First-principles data

Formula  Symmetry  System  Functional  ΔG_pbx (pH 0, 0 V) [eV/atom]  Proportion of atoms other than O and H forming aqueous or gaseous species at 0 V and pH 0 [%]  Volume of O-bearing solid corrosion products normalized to the volume of material consumed (pH 0, 0 V)  Minimum electrode potential for stability in water at pH 0 [V]  Upper bound of the Pourbaix stability window at pH 0 [V]
SbSe2  C2/m  pH: 0, window: potential  a Pourbaix diagram (r²SCAN+rVV10, with tabulated energies of ions and oxides)  0.06  17  0.0  0.06  0.28